DFT results

rev-vdW-DF2 predicts that 1T-zirconium ditelluride (P-3m1) has a compression modulus of 30 GPa. DFT-PBEsol predicts that Mg3Cd2HgTe6 (Cm) has a ΔH_f of -0.55 eV per atom. DFT (r2SCAN) predicts that AlB₂InP₄ (P3m1) (-1.5% (0001) biaxial strain) has a strain along the (0001) plane normal of 0.454 %. HSE06+D3 gives C₈H₆N₂O₂S₄ (P-1) (pressure: 0.5 GPa) a lattice constant a of 4.746 Å, a unit-cell edge length b of 5.469 Å, a cell length c of 10.62 Å, a ρ of 1.792 g cm⁻³, a nearest-neighbor distance averaged over all atoms of 1.292 Å and a shortest S–X distance (X in the first shell) of 1.628 Å. As measured, C8H6N2O2S4 (P-1) has a = 4.733, b = 5.627, c = 10.879 Å (single crystal, 298 K, single-crystal X-ray diffraction, on the paper's own axes). optPBE-vdW predicts that Ti3Ru2Tl3 (P-62m) has a ΔH_f of -0.06 eV per atom. SOGGA predicts that Co3Pt8 (C2/m) has a calculated bandgap energy of 0.00 eV. hybrid DFT (HSE06) predicts that Bi₂O₆Sr (P-31m) (pressure: 7.5 GPa) has an atomic volume of 14.7 A^3/atom. Experiment gives Bi2O6Sr (P-31m) at ambient pressure a volume of 15.77 Å³/atom (diffraction). DFT (LDA) predicts that MoO₆V₂ (P-31m) (+3.6% (0001) biaxial strain) has a calculated bandgap energy of 0.00 eV. DFT (r2SCAN) predicts that RbBeP (P63/mmc) has an elastic modulus C33 of 89.17 GPa, an elastic modulus C44 of 21.97 GPa, a Poisson's ratio (Voigt–Reuss–Hill average) of 0.196, a polycrystalline P-wave velocity of 5.517 km/s, a transverse wave speed c_T in a polycrystalline solid of 3.393 km/s and a θ_D from the mean sound velocity of 395.1 K. PET-MAD-S 1.6 (machine-learned potential) predicts that Zr3TiSb2As2 (P-6m2) (P3m1 order with 15% unlike pairs) has a θ_D from the mean sound velocity of 335.8 K. DFT-PBEsol predicts that InPu₂Rh₂ (P4/mbm) (under uniaxial strain of +0.8% in the [100] direction) has an electronic DOS in a window of about ±0.2 eV centered on the Fermi energy of 2.723 states/eV per atom, a spin polarization near the Fermi level of 82.29 %, a maximum local spin moment of 4.563 μ_B, a strain energy E_s of 0.281 meV atom⁻¹ and a uniaxial stress (tension positive) of 0.549 GPa. SevenNet-l3i5 (machine-learned potential) gives Cu2Sb-type MnAlGe (P4/nmm) (-2.25% biaxial strain in the (001) plane) a strain energy E_s of 10.43 meV atom⁻¹ and a mean in-plane normal stress in the tension-positive convention of -5.113 GPa. DFT-PBEsol predicts that Cl₆Mg₂Mn (C2/m) (treated as non-magnetic) (remark: doubtful: it includes the strain energy of another functional's geometry) has an E − E_FM (FM-initialized reference) of 1959 meV per Mn atom. DFT (r2SCAN) predicts that FeAu9Cu2 (P4/mmm) has an electronic DOS in a window of about ±0.4 eV centered on the Fermi energy of 0.395 states/eV per atom, a spin polarization near the Fermi level of -38.22 % and a maximum local spin moment of 3.217 μ_B. LDA+SOC gives MoTa2Se3Te3 (P3m1) (on the lattice of MoPt2Se3Te3) an electronic DOS in a window of about ±0.2 eV centered on the Fermi energy of 0.733 states/eV per atom. B3PW91 gives Cd₂PbS₃ (P-3m1) an atomic volume of 22.4 A^3/atom. DFT-PBEsol predicts that B₆Bi (R-3m) (remark: doubtful) has a static relative permittivity of 11.5. DFT-PBEsol gives Ca4S3 (R-3m) a compression modulus of 46 GPa. PET-OMat-S (machine-learned potential) gives NO₂YZr (I2₁2₁2₁) (pressure: 8 GPa) an atomic volume of 12.9 A^3/atom. HLE17 predicts that Bi₂PbSn (Fm-3m) has an electronic DOS in a window of about ±0.2 eV centered on the Fermi energy of 0.727 states/eV per atom and a ⟨v_F⟩ of 9.192 10⁵ m/s. r2SCAN-L predicts that manganese carbodiimide (P6₃/mmc) (remark: not the ground state) has a maximum local spin moment of 4.480 μ_B. SCAN+rVV10 predicts that ordered PuSe₀.₂₅S₀.₇₅ (Pm-3m) (ε_biax = +2.4% in the (001) plane, all other strains zero) has an electronic DOS in a window of about ±0.2 eV centered on the Fermi energy of 3.416 states/eV per atom, a spin polarization near the Fermi level of 94.46 % and a maximum local spin moment of 5.571 μ_B. hybrid DFT (HSE06) predicts that Cs3MoO3Cl3 (R3) (remark: doubtful) has an electron effective mass of 5.04 m_e. MGGAC gives Cd₆O₈Ti (Fm-3m) (pressure: 2 GPa) an electron effective mass of 0.24 m_e.